Within PBEsol+D3(BJ), AlN (space group F-43m) is found to have a polycrystalline shear modulus in the Voigt-Reuss-Hill approximation of 119.6 GPa, a Hill Young's modulus E$_{H}$ of 301.1 GPa, an elastic constant C$_{11}$ of 292.8 GPa, an elastic constant C$_{12}$ of 166.0 GPa and an elastic constant C$_{44}$ of 182.5 GPa. Experimentally, AlN (P63mc) has a shear modulus of 127 GPa (ceramic, hot pressed, 1% porosity). Experimentally, AlN (hexagonal, P63mc) has a Young's modulus of 350 GPa (ceramic, approximate). Within LDA, Co2ReGa (space group Fm-3m) (remark: doubtful) is found to have a V/N of 11.9 Å³/atom. Within rev-vdW-DF2, WMoS$_{2}$Se$_{2}$ (space group Pm) (biaxially strained by +3% in the (001) plane) is found to have an E$_{strain}$ of 24.59 meV atom⁻¹ and an average in-plane normal stress (+ tensile, − compressive) of 6.640 GPa. Within LDA, GeBi$_{2}$Sb$_{2}$Te$_{7}$ (space group P3m1) (biaxially strained by -3% in the (0001) plane) is found to have a calculated electronic band gap of 0.00 eV. Within LDA, ordered Sc$_{0.5}$In$_{0.5}$N (space group Pmn2$_{1}$) is found to have an average electron effective mass of 0.34 m0. Within PBEsol, FeNiHf$_{2}$O$_{6}$ (space group R3) (biaxially strained by +4.5% in the (0001) plane) is found to have a lattice constant a of 5.544 Å, a cell parameter along the c axis of 13.18 Å, a mass density of 8.057 g cm⁻³, an average distance from each atom to its closest neighbor of 2.087 Å, a shortest Ni–X distance (X in the first shell) of 2.159 Å and a distance from nickel to the furthest atom in its first coordination sphere of 2.166 Å. Within r2SCAN, Hf$_{3}$SiO$_{8}$ (space group P2/m) (P = 10 GPa) is found to have a calculated electronic band gap of 3.71 eV. Within HSE06@PBE, rubidium hydrogen sulfate (space group P2$_{1}$/c) is found to have a calculated E$_{g}$ (direct) of 7.540 eV. Bi$_{2}$FeAlO$_{6}$ (space group P4/mmm) was studied in CHGNet 0.3.0 (machine-learned potential), where its V/N equals 11.6 Å³/atom. GaB$_{4}$P$_{5}$ (space group Cm) (biaxially strained by +2.4% in the (001) plane) was studied in PET-OMat-S (machine-learned potential), where its E$_{strain}$ equals 13.48 meV atom⁻¹ and its average in-plane normal stress (+ tensile, − compressive) equals 6.510 GPa. Within MACE-MPA-0 (machine-learned potential), Fe$_{2}$Co$_{4}$InSb (space group R-3m) is found to have a bulk elastic modulus of 181 GPa. ordered In$_{0.75}$Al$_{0.25}$P (space group Amm2) (uniaxially strained by +2% along [010], zero transverse strain) was studied in HSE06@PBE, where its calculated electronic band gap equals 1.45 eV. Measurements on In0.75Al0.25P (alloy, P63mc) find a band gap of 2.05 eV (nanostructure, 300 K, cathodoluminescence). Within PBE, BaSr$_{2}$Zr$_{3}$O$_{9}$ (space group P-3m1) is found to have a reciprocal of the direction-averaged inverse hole effective mass of 1.272 m0. Within rigid-ion Morse (force field), tetragonal SrSnO3 (space group I4/mcm) (+1.5% uniaxial strain along [001]) is found to have an E$_{strain}$ of 2.115 meV atom⁻¹ and a uniaxial tensile stress (negative in compression) of 3.311 GPa. Within HSE03, In$_{3}$Ga$_{2}$AlSb$_{6}$ (space group Cm) is found to have a calculated electronic band gap of 0.46 eV. cubic LaAlO3 (space group Pm-3m) (+1% biaxial strain in the (001) plane) was studied in optB86b-vdW, where its E$_{strain}$ equals 2.386 meV atom⁻¹ and its average in-plane normal stress (+ tensile, − compressive) equals 3.709 GPa. Within r²SCAN+rVV10, Pt$_{2}$VSi (space group P2$_{1}$/m) (remark: doubtful: it includes the strain energy of another functional's geometry) is found to have an enthalpy of formation of -0.46 eV/atom. AuSn$_{2}$ (space group Fm-3m) (at the lattice parameters of IrSn$_{2}$) was studied in PW91, where its calculated electronic band gap equals 0.00 eV. Experimentally, unstrained AuSn2 (Pbca) has a band gap of 0 eV (a metal, no gap). Within HSE06@PBE, indium phosphide (uniaxial strain ε = -2.25% along [110]) is found to have a calculated E$_{g}$ (direct) of 1.256 eV. In experiments on unstrained InP (F-43m), the band gap is 1.35 eV (300 K). Within PW91, cubic perovskite barium zirconate (biaxially strained by +1.6% in the (110) plane) is found to have a V/N of 15.4 Å³/atom. When unstrained BaZrO3 (Pm-3m) is measured, the volume is 14.73 Å³/atom (diffraction). ordered Mg$_{0.4}$Zn$_{0.6}$O (space group R3m) was studied in mBJ, where its average electron effective mass equals 0.39 m0. Within LDA, CdMn$_{5}$Se$_{6}$ (space group C2/m) (at the lattice parameters of CdMn$_{5}$Te$_{6}$) is found to have a net magnetization of 1.78 Bohr magnetons per atom. Ba2AgO6I (space group Fm-3m) was studied in PBEsol, where its V/N equals 14.9 Å³/atom. Within PBE+D3(BJ), MoReTe$_{4}$ (space group Cm) (uniaxial strain ε = -1% along [010]) is found to have a V/N of 24.4 Å³/atom. ordered CdSe$_{0.5}$Te$_{0.5}$ (space group P3m1) was studied in PBEsol (remark: doubtful: the gap is so narrow that the bands may be crossed or inverted), where its calculated electronic band gap equals 0.12 eV. Within r2SCAN, NbSiC$_{2}$ (space group Pm) (biaxially strained by +3.6% in the (001) plane) is found to have a lattice constant a of 6.146 Å, a b of 3.324 Å, a cell parameter along the c axis of 12.24 Å, a mass density of 4.813 g cm⁻³, an average distance from each atom to its closest neighbor of 1.948 Å and a shortest Nb–X distance (X in the first shell) of 2.020 Å. B$_{6}$Sb (space group R-3m) was studied in PBEsol, where its mass density equals 4.324 g cm⁻³, its average distance from each atom to its closest neighbor equals 1.811 Å, its lattice constant a equals 6.439 Å, its cell parameter along the c axis equals 11.98 Å and its ⟨d⟩ from the Sb site to its 3 NNs equals 2.164 Å. Cu$_{2}$GaBTe$_{4}$ (space group I-4) was studied in r2SCAN, where its calculated electronic band gap equals 0.98 eV. TiSiC$_{2}$ (space group P3m1) was studied in r2SCAN, where its enthalpy of formation equals -0.28 eV/atom. Within HSE06, manganese pyrophosphate (space group P2$_{1}$/c) (+1.6% biaxial strain in (001), no Poisson relaxation) (remark: not the ground state) is found to have a net magnetization of 0.91 Bohr magnetons per atom. AgCuTa$_{2}$O$_{6}$ (space group R32) (uniaxially strained by +1% along [0001], zero transverse strain) was studied in PET-OMat-S (machine-learned potential), where its E$_{strain}$ equals 0.959 meV atom⁻¹ and its uniaxial tensile stress (negative in compression) equals 2.621 GPa. TaNbW$_{2}$Mo$_{2}$ (space group Amm2) (biaxially strained by -1.6% in the (100) plane) was studied in MACE-MPA-0 (machine-learned potential), where its V/N equals 16.3 Å³/atom.